First-principles data

Q: What does PBEsol give for AsIn3P2 (P-4m2, no. 115)?
A: The lowest q = 0 optical phonon frequency ν_opt (minus sign if imaginary) is 41.07 cm-1, the average lattice thermal conductivity at 300 K is 26.38 W m-1 K-1, the κ_L perpendicular to c at 300 K is 28.65 W m-1 K-1, the c-axis phonon thermal conductivity κ_ph at T = 300 K is 21.86 W m-1 K-1 and the mean κ_lat of the monoisotopic crystal at T = 300 K is 26.46 W m-1 K-1.

Task: estimate the OFR2 result for ordered Si0.5Ge0.25Sn0.25 (R3m, no. 160).
Answer: volume 24 Å^3/atom

Task: estimate the r2SCAN result for AgAlSe2 (P3m1) (-1.5% uniaxial strain along [1-100]).
Answer: lowest q = 0 optical phonon frequency ν_opt (minus sign if imaginary) 40.11 cm-1

Q: What does r2SCAN give for Mg2NiSc2 (I4/mmm, no. 139) (+1% isotropic strain within the (001) plane)?
A: The lattice strain perpendicular to the (001) planes is -1.068 %.

Q: What does WC give for K2Ca2AsP (P-4m2) (remark: doubtful)?
A: The harmonic mean of the directional hole effective masses is 1.296 m0.

Q: What does HSE06 give for Hf5Si (R32) (on the lattice of Ti5Si)?
A: The lowest q = 0 optical phonon frequency ν_opt (minus sign if imaginary) is 91.36 cm-1.

Task: estimate the vdW-DF3-opt2 result for ordered Ba0.25Sr0.75Mg (Im-3m, no. 229).
Answer: volume 37 Å^3/atom

Task: estimate the N12 result for As2Cu3KRb2 (R-3m, no. 166).
Answer: volume 26 Å^3/atom

Q: What does PBEsol give for Ir3O8Ru (R-3, no. 148)?
A: The calculated VBM–CBM gap is 0.0 eV.

Q: What does PET-MAD-S 1.6 (machine-learned potential) give for AlPt4Ti (Cmmm, no. 65) (+1% isotropic strain within the (001) plane)?
A: The volume is 15 Å^3/atom.

Q: What does r2SCAN give for AgNi2PdSn2 (Cmmm, no. 65) (+2.4% isotropic strain within the (100) plane)?
A: The lowest q = 0 optical phonon frequency ν_opt (minus sign if imaginary) is 28.95 cm-1.

Task: estimate the r2SCAN result for As2Ba2Cd (Cmc21, no. 36).
Answer: volume 33 Å^3/atom
Measurements on it find a volume of 32.18 Å³/atom (150 K, diffraction).

Task: estimate the r²SCAN-L result for C2GaHf4In (P-6m2, no. 187).
Answer: mean density of states in a window of roughly ±0.2 eV centred on E_F 0.272 states/eV per atom

Task: estimate the PBEsol result for 2H-AlAuO2 (P63/mmc, no. 194).
Answer: average lattice thermal conductivity at 300 K 38.08 W m-1 K-1, κ_L perpendicular to c at 300 K 41.09 W m-1 K-1, c-axis phonon thermal conductivity κ_ph at T = 300 K 32.05 W m-1 K-1 and mean κ_lat of the monoisotopic crystal at T = 300 K 38.12 W m-1 K-1

Q: What does PBEsol give for BaO3Sb (R-3, no. 148) (remark: without LO-TO splitting)?
A: The ω_max(Γ) is 568 cm-1.
Experimentally, BaO3Sb (breathing-distorted cubic perovskite, Fm-3m) has a highest zone-centre phonon of 672 cm⁻¹ (powder, Raman scattering).

Task: estimate the PBEsol+DMFT result for MoS3TeZr (P3m1, no. 156).
Answer: largest long-lived d-shell local moment in the paramagnetic state 0.470 μB, largest instantaneous d-shell moment m_inst 1.922 μB and mass enhancement factor 1.196

Task: estimate the PBEsol result for Lu3ScTi2Co6 (Cm).
Answer: density ρ 9.473 g/cm³, ⟨d_NN⟩ 2.559 angstrom, a-axis length 8.813 angstrom, lattice parameter b 6.130 angstrom, lattice parameter c 6.970 angstrom and conventional unit cell angle β 108.4 degrees

Task: estimate the PBEsol result for CsSe2Y (R-3m, no. 166).
Answer: isotropically averaged refractive index n(λ → ∞) 2.415 and double refraction (n_e − n_o) -0.207

Q: What does PET-OMat-S+D3(BJ) (machine-learned potential) give for Ba2Mg2S3Se (Pmm2, no. 25) ([001] axis strained by +2%, remaining dimensions unchanged)?
A: The strain energy per atom is 3.002 meV per atom and the axial stress under uniaxial loading (tensile positive) is 1.816 GPa.

Q: What does HSE06 give for Br6CaPt (R-3, no. 148)?
A: The lowest q = 0 optical phonon frequency ν_opt (minus sign if imaginary) is 61.05 cm-1.

Q: What does PBEsol give for Li2O (P42/mnm, no. 136) (+1% isotropic strain within the (001) plane)?
A: The strain energy per atom is 0.459 meV per atom and the half-trace of the in-plane stress tensor (compression negative) is 1.307 GPa.

Task: estimate the PBEsol result for AlAsCdS (R3m, no. 160) (remark: doubtful).
Answer: ε(0) 11

Task: estimate the PBEsol result for GaLiSe4Zn2 (I-42m, no. 121).
Answer: elastic modulus C13 43.39 GPa, elastic modulus C33 72.09 GPa, elastic modulus C44 31.75 GPa, Poisson's ratio from the Hill-averaged bulk and shear moduli 0.309, polycrystalline longitudinal sound velocity 4.128 km s⁻¹ and isotropic aggregate V_S 2.171 km s⁻¹

Task: estimate the PBEsol0 result for Fe2I6Pb (C2/m, no. 12).
Answer: maximum local spin moment 3.675 μB